Compound	Symmetry	Case	Functional	Result	lab value
Cu<sub>2</sub>Ga<sub>2</sub>Se<sub>3</sub>S	C2	-	AMSET without the carriers' screening of phonons (r2SCAN's bands fitted to HSE06's, with spin-orbit coupling)	polar optical phonon (POP) fraction of intrinsic hole scattering at 600 K 95 %; thermoelectric power factor (PF) anisotropy ratio, best/worst axis, with hole doping optimized for the best axis (AMSET, T = 600 K) 1.0; AMSET best-axis power factor S²σ at optimal hole doping at 600 K 26.7 μW/(cm K²); electrical conductivity σ computed with AMSET for 10¹⁹ cm⁻³ hole doping at 600 K 40 S/cm; hole mobility at p = 10¹⁹ cm⁻³ and 600 K (AMSET) 25 cm2/V·s	-
MgV<sub>5</sub>O<sub>10</sub> (magnesium vanadium oxide)	P1	-	r2SCAN+U	B<sub>0</sub> 149 GPa	-
MgS	F-43m	-	r2SCAN+rVV10	theoretical bandgap energy 4.1 eV	-
Pr<sub>12</sub>MgNi<sub>6</sub> intermetallic	Im-3	(100) surface, non-spin-polarized	DFT (r2SCAN)	E<sub>vac</sub> − E<sub>F</sub> 2.9 eV	-
Hg<sub>3</sub>BeTe<sub>4</sub> (mercury beryllium telluride)	I-42m	temperature: 600, bands: hse06, carriers: holes, doping: 19	AMSET without the carriers' screening of phonons (r2SCAN's bands fitted to HSE06's, with spin-orbit coupling)	μ<sub>h</sub> (AMSET, 600 K) 30 cm2/V·s; hole drift mobility along the second-best axis at T = 600 K from AMSET 28 cm2/V·s; polar optical phonon (POP) fraction of intrinsic hole scattering at 600 K 95 %; polar optical phonon scattering rate of holes in the pure crystal at 600 K 118.3 per ps; hole mobility at p = 10¹⁹ cm⁻³ and 600 K (AMSET) 27 cm2/V·s; electrical conductivity σ computed with AMSET for 10¹⁹ cm⁻³ hole doping at 600 K 44 S/cm	-
CsNaAg<sub>2</sub>Te<sub>2</sub> (cesium sodium silver telluride)	P-3m1	-	r2SCAN+rVV10	mass per unit volume 5.73 g/cc; formation energy with respect to competing phases 6 meV/atom; atomisation energy per atom 2.91 eV atom⁻¹	-
Sm<sub>9</sub>Ga<sub>4</sub> intermetallic	I4/m	-	DFT (r2SCAN)	principal plasma energy ratio ħω_p,mid/ħω_p,max 1; solar absorptivity of a planar surface 44 %; visible light transmission (VLT) at 10 nm film thickness 23 %; −Re(ε)/Im(ε) at a wavelength of 633 nm 0.03; reflectance at 633 nm 56 %; 633 nm reflectivity contrast between light polarizations 2 points	-
Sc<sub>2</sub>Ni intermetallic	Fd-3m	-	r2SCAN+rVV10	mass per unit volume 4.54 g/cc; formation energy with respect to competing phases 12 meV/atom; atomisation energy per atom 4.76 eV atom⁻¹; density of states at the Fermi energy 0.83 per eV per atom	-
V<sub>3</sub>Mo<sub>3</sub>Si<sub>2</sub> (vanadium molybdenum silicide)	R32	-	anisotropic Eliashberg theory in PBEsol	superconducting critical temperature T<sub>c</sub> (anisotropic Migdal–Eliashberg) 0.1 K	-
Ca<sub>3</sub>Ge<sub>9</sub>B<sub>36</sub>C	R3m	-	TASK	theoretical direct–fundamental bandgap difference (TASK) 0.26 eV	-
ThMgC	P4/nmm	-	vdW-DF3-opt2	net spin moment 0.0 μ_B/atom	-
3R-CaGe<sub>2</sub> (10-11)	-	-	r2SCAN+rVV10	surface energy γ 1.0 J/m²	-
ThMnCo<sub>4</sub> intermetallic	Cmmm	-	DFT (r2SCAN)	net spin moment 1.5 μ_B/atom	-
chalcopyrite CuAlTe<sub>2</sub>	-	temperature: 600, carriers: electrons, doping: 19	r2SCAN's bands with HSE06+D3's correction to the gap (with spin-orbit coupling)	theoretical band gap including spin-orbit coupling 2.12 eV	CuAlTe2 (I-42d): band gap 2.06 eV
Ba<sub>4</sub>Pt<sub>3</sub>O<sub>9</sub> (barium platinum oxide)	P1	-	DFT (r2SCAN)	mass per unit volume 8.33 g/cc; formation energy with respect to competing phases -24 meV/atom; atomisation energy per atom 5.10 eV atom⁻¹	-
SiTe	Pnma	-	r2SCAN+rVV10	B<sub>0</sub> 23 GPa	-
Nb3Te2	I4/mmm	-	r2SCAN+rVV10, quasi-harmonic to first order	thermal expansion coefficient along the c axis at 300 K calculated with r2SCAN 8.0 ppm/°C	-
Ag2InAlO4	P-3m1	-	full matrix elements in PBEsol, on HSE06's bands	hole mobility calculated with full matrix elements 11 cm2/V·s	-
B20 PdGa	-	-	DFT (r2SCAN)	shear modulus μ 56 GPa; modulus of elasticity 150 GPa	-
RhPSe	P2<sub>1</sub>3	-	hybrid DFT (HSE06)	theoretical min. direct gap 2.13 eV	-
Sc<sub>3</sub>AlO<sub>6</sub> (scandium aluminum oxide)	R-3	-	DD-r2SCANH	theoretical bandgap energy 7.4 eV	-
NaInCl<sub>3</sub> (sodium indium chloride)	R3	-	DFT (r2SCAN)	mass per unit volume 2.96 g/cc; formation energy with respect to competing phases 27 meV/atom; atomisation energy per atom 3.04 eV atom⁻¹	-
tetragonal TlInTe<sub>2</sub>	I4/mcm	-	strained cells' stresses (r2SCAN+rVV10)	longitudinal modulus C<sub>L</sub> as entered in AMSET 48 GPa	-
BaCaV<sub>2</sub>O<sub>7</sub> (barium calcium vanadium oxide)	Pnma	-	Boltzmann equation in r2SCAN+U	κ<sub>C</sub>/(κ<sub>P</sub> + κ<sub>C</sub>) at T = 300 K (r2SCAN+U phonon BTE) 50.19 %; maximum-to-minimum directional phonon thermal conductivity ratio at 300 K from r²SCAN+U 1.47; lattice thermal conductivity κ<sub>l</sub> along the lowest-conductivity direction, calculated with r²SCAN+U at 300 K 0.71 W/(m·K); average frequency-normalised phonon broadening at 300 K at the r2SCAN+U level 6.7 %; directionally averaged κ<sub>L</sub> at 300 K (BTE, r2SCAN+U) 0.86 W/(m·K)	-